Calculated properties

Q: What does DFT (r2SCAN) give for Al3GaS4Se2 (Cm, monoclinic)?
A: The conduction-band effective mass is 0.47 m_e.

Task: estimate the DFT (LDA) result for ZrTiNiSi3 (Amm2, orthorhombic).
Answer: electronic DOS in a window of about ±0.2 eV centered on the Fermi energy 0.748 states/eV per atom

Q: What does AM05 give for NaBiF4 (sodium bismuth fluoride) (P4/mmm, tetragonal)?
A: The computed bandgap is 3.71 eV.

Q: What does DFT (PBEsol) give for Ir2PdGa (P4/mmm)?
A: The electronic DOS in a window of about ±0.2 eV centered on the Fermi energy is 0.745 states/eV per atom and the mean magnitude of the group velocity on the Fermi surface is 3.658 10⁵ m/s.

Task: estimate the DFT (r2SCAN) result for HfSiC2 (P63mc, hexagonal).
Answer: directional harmonic mean hole mass ⟨1/m_h*⟩⁻¹ 0.501 m_e

Task: estimate the DFT (PBEsol) result for ordered Sr0.25Ca0.75O2 (P2, monoclinic).
Answer: ε_∞ (isotropic average) 3.475 and static refractive index n(0) averaged over directions 1.864

Task: estimate the hybrid DFT (HSE06) result for NbRuIrCo (Pmmm, orthorhombic) (-0.8% biaxial strain in the (001) plane).
Answer: computed bandgap 0.00 eV

Task: estimate the MACE-MPA-0 (machine-learned potential) result for K2SiH6 (potassium hexahydridosilicate) (Fm-3m, cubic) (remark: without LO-TO splitting).
Answer: highest Γ-point phonon frequency 1723 cm-1
When it is measured, the highest zone-centre phonon is 1739 cm⁻¹ (powder, Raman).

Q: What does MACE-MPA-0+D3(BJ) (machine-learned potential) give for Mg2GeO4 (Cmc21)?
A: The cell volume per atom is 9.5 Å3/atom.
In experiments on Mg2GeO4 (Fd-3m), the volume is 10.01 Å³/atom (diffraction).

Task: estimate the DFT (r2SCAN) result for MgCd3Te4 (Amm2).
Answer: cell parameter a 4.626 angstrom, lattice parameter b 9.241 angstrom, length of lattice vector c 13.05 angstrom, mass density 5.189 g/cm^3 and average distance from each atom to its closest neighbor 2.820 angstrom

Q: What does MGGAC give for La4Pd3O8 (I4/mmm, tetragonal)?
A: The computed bandgap is 0.00 eV.

Task: estimate the rVV10 result for NSe (C2/c, monoclinic) (at 0.5 GPa) (remark: without LO-TO splitting).
Answer: highest Γ-point phonon frequency 746 cm-1

Task: estimate the GLLB-SC result for Zr2N2Se (P63/mmc) (-0.5% biaxial strain in the (0001) plane).
Answer: computed smallest valence-to-conduction band gap at the same k-point 2.545 eV

Q: What does DFT (PBEsol) give for Na3H2F (P-3m1, trigonal)?
A: The cell volume per atom is 13.2 Å3/atom.

Task: estimate the DFT (r2SCAN) result for MgAuGaSe3 (Cm).
Answer: cell volume per atom 25.2 Å3/atom

Q: What does HSEsol give for BaRuAs (P4/nmm)?
A: The computed bandgap is 0.00 eV.